Computed values

Compound	Space group	Case	expt.	Theory	Remark	Result
orthorhombic antiperovskite Ca3SiO	Pnma, no. 62	at 3 GPa	Ca3SiO (Pnma) at ambient pressure: band gap 0.87 eV (powder, diffuse reflectance)	GW (G0W0@HSE06)	-	calculated direct gap E_g,dir 0.847 eV
Mn-Co-Ni compound MnCoNi14	Amm2, no. 38	-	-	r2SCAN+rVV10	-	magnetization M 0.98 Bohr magnetons per atom
FeIr3	Pm-3m	+0.8% uniaxial strain along [001]	-	PBEsol	-	volume per atom 13.4 Å3/atom
Pd-Cu compound Pd7Cu2	C2/m, no. 12	-	-	EAM (force field)	-	bulk modulus B 180 GPa
Yb-Pd-Pt compound YbPd2Pt	P4/mmm, no. 123	-	-	SCAN+rVV10	-	electronic density of states near the Fermi level (within about 0.2 eV) 0.881 states/eV per atom; Fermi-surface average of v_F 3.722 10⁵ m/s
CaSn2Se3	Immm	-	-	M06-HF	-	calculated direct gap E_g,dir 4.827 eV
P1 S2 Sc4 Si1	Fmmm, no. 69	-	-	PET-OMat-S (machine-learned potential)	-	volume per atom 18.7 Å3/atom
strontium oxide (SrO4)	C2/c, no. 15	+3.6% [100]/[010] shear strain	-	MACE-MPA-0 (machine-learned potential)	doubtful: it relaxed to a cell whose proportions differ from the given one's by over 8%	strain energy E_s 0.518 meV per atom; shear stress component 0.377 GPa
Ca-Mg-Tl-Al compound Ca2MgTl4Al2	P-1, no. 2	ordered, space group P-1, 33% unlike pairs	-	PBEsol	-	electronic density of states near the Fermi level (within about 0.4 eV) 0.407 states/eV per atom; energy relative to the C2/m ordering 19.90 meV per atom
scandium telluride (ScTe4)	P4/mcc, no. 124	-	-	MACE-MPA-0 (machine-learned potential)	without LO-TO splitting	ω_max(Γ) 233 cm-1
strontium lutetium iron oxide (Sr2LuFeO6)	Fm-3m, no. 225	-	-	HSE06	not the ground state	magnetization M 0.30 Bohr magnetons per atom
Mn-Pd compound MnPd4	P-1, no. 2	+1% strain along [010], no Poisson relaxation	-	PBEsol	-	magnetization M 0.00 Bohr magnetons per atom
In5 N2 P2 Sb1	R3m, no. 160	-	-	SevenNet-0 (machine-learned potential)	without LO-TO splitting	ω_max(Γ) 433 cm-1
H8Ni3P2O12	P21/c	-	-	PBEsol+SOC	-	largest on-site spin moment 1.613 Bohr magnetons; maximum absolute m_orb over all atomic sites 0.154 Bohr magnetons
Cl2 F1 La1	R3m, no. 160	-	-	HSE06+D3	-	effective mass of electrons 1.26 m₀
rubidium potassium copper phosphide (RbK2Cu3P2)	R-3m, no. 166	ε_[11-20] = +1.5%, uniaxial	-	r2SCAN	-	directionally averaged hole effective mass (harmonic mean) 0.833 m₀; strain energy E_s 0.491 meV per atom; uniaxial tensile stress (negative in compression) 0.438 GPa
Nb-Mo-Al compound Nb2MoAl	Fm-3m, no. 225	-	-	LAK	-	electronic density of states near the Fermi level (within about 0.4 eV) 0.811 states/eV per atom
tin selenide (Sn5Se7)	C2/m, no. 12	-	-	PET-OMat-S (machine-learned potential)	without LO-TO splitting	ω_max(Γ) 180 cm-1
Ce3 Ge2 Pt4 Si2	Immm, no. 71	at 4.5 GPa	-	PBEsol	-	maximum first-shell Ge–neighbour separation r_max 2.446 Å; dilatation ΔV/V -3.212 %
scandium aluminum oxide (Sc3AlO)	Pm-3m, no. 221	+1.5% biaxial strain parallel to (111)	-	MACE-MPA-0 (machine-learned potential)	-	volume per atom 17.4 Å3/atom
Bi2 F1 Na1 S3	P21/m, no. 11	-	-	PBEsol+D3	-	effective mass of electrons 0.53 m₀
indium aluminum sulfide (InAlS3)	P63/mmc, no. 194	+2% biaxial strain parallel to (10-10)	-	r2SCAN	-	effective mass of electrons 0.18 m₀
Ba2SrRu3O9	R-3m	at 3 GPa	-	PBEsol	-	electronic density of states near the Fermi level (within about 0.4 eV) 0.582 states/eV per atom
Ge1 Hf2 O8 Zr1	Cm, no. 8	-	-	rSCAN	doubtful: it includes the strain energy of another functional's geometry	E_form -3.31 eV/atom
C10H6O2	P-1	-	-	HSE06+D3	doubtful	directionally averaged hole effective mass (harmonic mean) 1.798 m₀
Hg1 S2 Te1 Zn2	I-4m2, no. 119	at 3 GPa	-	HSE06	-	effective mass of electrons 0.14 m₀
Sr2CoPd3Ge4	P-4m2	-	-	MS-PBEl	-	magnetization M 0.12 Bohr magnetons per atom
HoCo3B2	P6/mmm	-	HoCo3B2 (phase not stated): ordered moment 5.08 μB (for Ho, 4.5 K, neutron diffraction)	r2SCAN	-	largest on-site spin moment 3.666 Bohr magnetons
Ba2AcLaO4I2	Cm	-	-	r2SCAN	doubtful	effective mass of electrons 0.52 m₀
Cr2 Mo1 Se4 Te2	P3m1, no. 156	at 4.5 GPa	-	r2SCAN+rVV10	not the ground state; doubtful	volume per atom 19.9 Å3/atom
Ge4 P4 Ru1	P1, no. 1	-	-	MVS	doubtful	effective mass of electrons 0.27 m₀
Pb3Nb2ZrO9	P-3m1	-	-	MACE-MPA-0 (machine-learned potential)	-	volume per atom 14.2 Å3/atom